DFT results

When Sr2Pb (Fm-3m) is calculated with PET-OMAD-S (machine-learned potential), the polycrystalline P-wave velocity is 2.650 km/s, the transverse sound velocity vt of the polycrystalline aggregate is 1.475 km/s and the Debye temperature derived from elastic moduli is 140.1 K. When 1T-VSe2 (ε_[0001] = +2%, uniaxial) is calculated with r²SCAN+D3(BJ), the magnetization M is 0.36 Bohr magnetons per atom. We ran DFT-PBEsol on InAl5P3Sb3 (P3m1) and found that its V/N is 25.3 Å3/atom. We ran CAM-B3LYP on BaSr2NiSi2O8 (P-3m1) and found that its magnetization M is 0.14 Bohr magnetons per atom. We ran DFT-HSE06 on ZrSi2-type HfSi2 (P = 8 GPa) and found that its density of electronic states g(E) within roughly 0.2 eV on either side of the Fermi level is 0.198 states/eV per atom. As measured, CdGa2Se4 (I-4) has a band gap of 2.43 eV (single crystal, photoelectric measurements). We ran DFT (LDA) on CdGa2Se4 (P-42m) and found that its theoretical band gap is 0.81 eV. When Ca2AgAl7 (P4mm) is calculated with DFT-r2SCAN, the a-axis lattice constant is 4.212 Å, the lattice parameter c is 11.61 Å, the theoretical density is 3.038 g/cm3 and the average nearest-neighbor distance ⟨dNN⟩ is 2.731 Å. We ran SevenNet-l3i5 (machine-learned potential) on NbVN2 (Imm2) and found that its V/N is 10.0 Å3/atom. When Mg6ZnGa (Pm-3) is calculated with DFT-PBEsol, the density of electronic states g(E) within roughly 0.2 eV on either side of the Fermi level is 0.312 states/eV per atom. We ran MS0 on In2Ga5N4As3 (Cm) (remark: doubtful: it includes the strain energy of another functional's geometry) and found that its formation energy per atom is -0.09 eV atom⁻¹. We ran DFT-HSE06 on TiCoSb (P4/nmm) and found that its formation energy per atom is -0.27 eV atom⁻¹. When InSnSe3 (P-31m) is calculated with rVV10, the bulk elastic modulus is 30 GPa. We ran PET-MAD-S 1.6 (machine-learned potential) on Zr3C2 (P-3m1) (+1.5% biaxial strain parallel to (11-20), zero out-of-plane strain) and found that its lowest q = 0 optical phonon frequency ν_opt (minus sign if imaginary) is 114.2 cm^-1. When Li2Ta2SeS3 (P3m1) is calculated with DFT-r2SCAN, the lowest q = 0 optical phonon frequency ν_opt (minus sign if imaginary) is 44.42 cm^-1, the one-third of the trace of the high-frequency dielectric tensor is 11.16 and the directionally averaged long-wavelength refractive index is 3.341. When AgAlGe (F-43m) is calculated with PET-OMAD-S (machine-learned potential), the lowest q = 0 optical phonon frequency ν_opt (minus sign if imaginary) is 115.6 cm^-1. We ran DFT-r2SCAN on CsGeO6I (P312) (using the RbGeO6I cell parameters) and found that its lowest q = 0 optical phonon frequency ν_opt (minus sign if imaginary) is 75.08 cm^-1, its one-third of the trace of the high-frequency dielectric tensor is 3.033, its directionally averaged long-wavelength refractive index is 1.742 and its Δn (ne − no) is -0.171. When Ga4N2PSb (Cm) is calculated with SevenNet-l3i5 (machine-learned potential), the Voigt–Reuss–Hill shear modulus is 14.77 GPa, the VRH-averaged elastic modulus E is 39.94 GPa, the polycrystalline Poisson's ratio ν (Hill average) is 0.352, the polycrystalline P-wave velocity is 3.657 km/s, the transverse sound velocity vt of the polycrystalline aggregate is 1.747 km/s and the Debye temperature derived from elastic moduli is 216.5 K. When MgScAg4 (F-43m) is calculated with DFT-HSE06, the density of electronic states g(E) within roughly 0.4 eV on either side of the Fermi level is 0.455 states/eV per atom, the Voigt–Reuss–Hill shear modulus is 36.89 GPa, the VRH-averaged elastic modulus E is 96.05 GPa, the elastic tensor component C11 is 118.4 GPa, the elastic tensor component C12 is 62.00 GPa and the elastic tensor component C44 is 44.14 GPa. In experiments on ZnMoO4 (P2/c), a = 4.698, b = 5.738, c = 4.896 Å (single crystal, 293 K, single-crystal X-ray diffraction, on the paper's own axes). In experiments on ZnMoO4 (P-1), the density is 4.34 g/cm³. We ran DFT-r2SCAN on ZnMoO4 (P2/c) and found that its theoretical density is 5.722 g/cm3, its average nearest-neighbor distance ⟨dNN⟩ is 1.850 Å, its a-axis lattice constant is 4.677 Å, its unit cell dimension b is 5.742 Å, its lattice parameter c is 4.870 Å and its conventional unit cell angle β is 90.14 °. We ran DFT-PBEsol on Rb2CsNbO4 (I-42m) and found that its electron effective mass is 0.52 m₀. When ZrSi (Fm-3m) is calculated with RPA@r²SCAN, the relative total energy (Cmcm phase taken as zero) is 274.5 meV/atom. Experiment gives GaP0.8As0.2 (alloy, F-43m) a smallest direct gap of 2.44 eV (polycrystal, 1e+17 carriers per cm³, 300 K, electroreflectance). When ordered GaP0.8As0.2 (I-4) is calculated with DD-RSH-CAM, the theoretical minimum vertical band gap is 2.538 eV. When Ti3HfAl8 (P3m1) is calculated with DFT-HSE06 (remark: doubtful: it includes the strain energy of another functional's geometry), the formation energy per atom is -0.41 eV atom⁻¹. When SrLa2SnO6 (R3) is calculated with DFT-r2SCAN, the electron effective mass is 0.56 m₀.